Computed values

Task: estimate the DFT (PBE) result for Bi2O2Te (I4/mmm).
Answer: cell volume per atom 20.8 Å³/atom

When MgPbF6 (R-3) at ambient pressure is measured, the volume is 13.88 Å³/atom (diffraction).
Task: estimate the r2SCAN meta-GGA result for MgPbF$_6$ (#123) (at 4.5 GPa).
Answer: cell volume per atom 16.6 Å³/atom

Task: estimate the DFT (PBEsol) result for AgMn$_4$O$_8$ (#166).
Answer: cell volume per atom 12.1 Å³/atom

Q: What does MACE-MPA-0 (machine-learned potential) give for bilayer iridate Sr$_3$Ir$_2$O$_7$ (#139)?
A: The cell volume per atom is 13.7 Å³/atom.

Task: estimate the DFT-LDA result for Ge2SbScTe5 (P3m1).
Answer: cell volume per atom 27.2 Å³/atom

Measurements on unstrained Li2S (Fm-3m) find a volume of 15.62 Å³/atom (diffraction).
Task: estimate the r2SCAN meta-GGA result for antifluorite Li$_2$S (+1.2% biaxial strain in the (110) plane).
Answer: cell volume per atom 15.8 Å³/atom

Q: What does DFT (PBEsol) give for HfCoNi$_2$Si$_4$ (#6) (-1% uniaxial strain along [100])?
A: The cell volume per atom is 12.8 Å³/atom.

Task: estimate the DFT (PBE) result for In$_2$GaAlO$_6$ (#187).
Answer: cell volume per atom 11.6 Å³/atom

Task: estimate the SevenNet-0 (machine-learned potential) result for NiIn$_3$ (#194) (remark: doubtful: it relaxed to a cell whose proportions differ from the given one's by over 8%).
Answer: cell volume per atom 23.9 Å³/atom

When Sb (R-3m) is measured, the volume is 30.20 Å³/atom (diffraction).
Task: estimate the r2SCAN meta-GGA result for rhombohedral Sb (#166).
Answer: cell volume per atom 31.5 Å³/atom

Q: What does PET-OMat-S (machine-learned potential) give for SbAlPAs (#25)?
A: The cell volume per atom is 22.7 Å³/atom.

Q: What does DFT (PBEsol) give for SrFe$_2$ZrO$_6$ (#123) (at 4 GPa)?
A: The cell volume per atom is 10.0 Å³/atom.